Simulation summary

| formula | space group | case | measured | functional | remark | result |
|---|---|---|---|---|---|---|
| In3ScN4 | Pm-3m | - | - | PBE | - | polycrystalline longitudinal sound velocity 6.421 km s⁻¹; transverse wave speed cT in a polycrystalline solid 3.693 km s⁻¹; Debye temperature from elastic constants 523.2 K |
| Bi4In3Al | P-43m | - | - | PBE | doubtful | polycrystalline longitudinal sound velocity 2.726 km s⁻¹; transverse wave speed cT in a polycrystalline solid 1.363 km s⁻¹; Debye temperature from elastic constants 135.0 K |
| Pd3Fe | Pm-3m | on the lattice of Ni3Fe | - | PET-OMat-S (machine-learned potential) | - | polycrystalline longitudinal sound velocity 8.068 km s⁻¹; transverse wave speed cT in a polycrystalline solid 3.670 km s⁻¹; Debye temperature from elastic constants 553.7 K |
| titanium orthosilicate (TiSiO4) | F-43m | - | - | PBEsol | - | polycrystalline longitudinal sound velocity 8.937 km s⁻¹; transverse wave speed cT in a polycrystalline solid 3.695 km s⁻¹; Debye temperature from elastic constants 454.1 K |
| BaNaF3 | Pm-3m | - | - | PET-MAD-S 1.6 (machine-learned potential) | - | polycrystalline longitudinal sound velocity 4.864 km s⁻¹; transverse wave speed cT in a polycrystalline solid 2.852 km s⁻¹; Debye temperature from elastic constants 383.1 K |
| InAuYMg | F-43m | - | - | PET-OMat-S (machine-learned potential) | - | polycrystalline longitudinal sound velocity 3.376 km s⁻¹; transverse wave speed cT in a polycrystalline solid 1.522 km s⁻¹; Debye temperature from elastic constants 181.4 K |
| TaW | Pm-3m | - | - | PBE | - | polycrystalline longitudinal sound velocity 4.388 km s⁻¹; transverse wave speed cT in a polycrystalline solid 2.002 km s⁻¹; Debye temperature from elastic constants 260.9 K |
| calcium digermanide (CaGe2) | I4/mmm | - | - | LDA | - | polycrystalline longitudinal sound velocity 4.152 km s⁻¹; transverse wave speed cT in a polycrystalline solid 2.016 km s⁻¹; Debye temperature from elastic constants 245.1 K |
| zinc-blende lithium bromide | - | - | LiBr (Fm-3m): longitudinal speed of sound 3.62 km/s (at 298 K) | PBEsol | doubtful | polycrystalline longitudinal sound velocity 3.139 km s⁻¹ |
| FeV | Pm-3m | - | - | PET-OMat-S (machine-learned potential) | - | polycrystalline longitudinal sound velocity 6.132 km s⁻¹; transverse wave speed cT in a polycrystalline solid 2.709 km s⁻¹; Debye temperature from elastic constants 398.6 K |
| GaSc3C | Pm-3m | on the lattice of Sc3SnC | - | RPBE | - | polycrystalline longitudinal sound velocity 6.967 km s⁻¹; transverse wave speed cT in a polycrystalline solid 4.493 km s⁻¹; Debye temperature from elastic constants 548.7 K |
| rock-salt strontium sulfide | - | - | - | PET-MAD-S 1.6+D3(BJ) (machine-learned potential) | - | polycrystalline longitudinal sound velocity 5.306 km s⁻¹; transverse wave speed cT in a polycrystalline solid 3.146 km s⁻¹; Debye temperature from elastic constants 344.8 K |
| NaCl-type cesium iodide | - | - | CsI (CsCl structure, Pm-3m): longitudinal speed of sound 2.212 km/s (polycrystal, derived from elastic constants and density, VRH average); CsI (CsCl type, Pm-3m): transverse speed of sound 1.276 km/s (286 K, Hill average of single-crystal elastic constants, ultrasonic pulse); CsI (Pm-3m): Debye temperature 124 K (single crystal, calorimetric, specific heat at 1.7-20 K) | PET-OMAD-S+D3(BJ) (machine-learned potential) | - | polycrystalline longitudinal sound velocity 2.051 km s⁻¹; transverse wave speed cT in a polycrystalline solid 1.000 km s⁻¹; Debye temperature from elastic constants 89.77 K |
| titanium phosphide (TiP) | Fm-3m | - | - | MACE-MPA-0 (machine-learned potential) | - | polycrystalline longitudinal sound velocity 7.296 km s⁻¹; transverse wave speed cT in a polycrystalline solid 4.522 km s⁻¹; Debye temperature from elastic constants 602.4 K |
| PtZrGe | F-43m | - | - | PET-OMat-S (machine-learned potential) | - | polycrystalline longitudinal sound velocity 4.671 km s⁻¹; transverse wave speed cT in a polycrystalline solid 2.392 km s⁻¹; Debye temperature from elastic constants 294.4 K |
| AlRuCo | F-43m | - | - | SevenNet-l3i5 (machine-learned potential) | - | polycrystalline longitudinal sound velocity 5.545 km s⁻¹; transverse wave speed cT in a polycrystalline solid 1.873 km s⁻¹; Debye temperature from elastic constants 254.7 K |
| Mn2CaBaO6 | Fm-3m | - | - | PET-OMat-S (machine-learned potential) | not the ground state | polycrystalline longitudinal sound velocity 6.533 km s⁻¹; transverse wave speed cT in a polycrystalline solid 3.937 km s⁻¹; Debye temperature from elastic constants 566.2 K |
| fluorite-type Ga2Pt | Fm-3m | - | - | MACE-MPA-0 (machine-learned potential) | - | polycrystalline longitudinal sound velocity 3.302 km s⁻¹; transverse wave speed cT in a polycrystalline solid 1.274 km s⁻¹; Debye temperature from elastic constants 163.9 K |
| FeRu | Pm-3m | - | - | r²SCAN | doubtful | polycrystalline longitudinal sound velocity 6.079 km s⁻¹; transverse wave speed cT in a polycrystalline solid 3.233 km s⁻¹; Debye temperature from elastic constants 455.8 K |
| Ga4Sb3P | P-43m | on the lattice of Ga4As3P | - | SevenNet-0 (machine-learned potential) | - | polycrystalline longitudinal sound velocity 4.527 km s⁻¹; transverse wave speed cT in a polycrystalline solid 1.312 km s⁻¹; Debye temperature from elastic constants 156.8 K |
| rock-salt potassium chloride | Fm-3m | - | longitudinal speed of sound 3.93 km/s (from the elastic moduli and density), transverse speed of sound 2.18 km/s (sylvite), Debye temperature 230 K (approximate) | SevenNet-0+D3(BJ) (machine-learned potential) | - | polycrystalline longitudinal sound velocity 4.267 km s⁻¹; transverse wave speed cT in a polycrystalline solid 2.396 km s⁻¹; Debye temperature from elastic constants 253.3 K |
| RuHfSi | F-43m | - | - | SevenNet-l3i5 (machine-learned potential) | - | polycrystalline longitudinal sound velocity 3.861 km s⁻¹; transverse wave speed cT in a polycrystalline solid 1.480 km s⁻¹; Debye temperature from elastic constants 189.8 K |
| AgFe3 | Pm-3m | - | - | PET-OMat-S (machine-learned potential) | - | polycrystalline longitudinal sound velocity 4.412 km s⁻¹; transverse wave speed cT in a polycrystalline solid 1.855 km s⁻¹; Debye temperature from elastic constants 262.9 K |
| Au3Ag | Pm-3m | on the lattice of CuAu3 | - | PET-OMat-S (machine-learned potential) | - | polycrystalline longitudinal sound velocity 3.640 km s⁻¹; transverse wave speed cT in a polycrystalline solid 1.327 km s⁻¹; Debye temperature from elastic constants 176.3 K |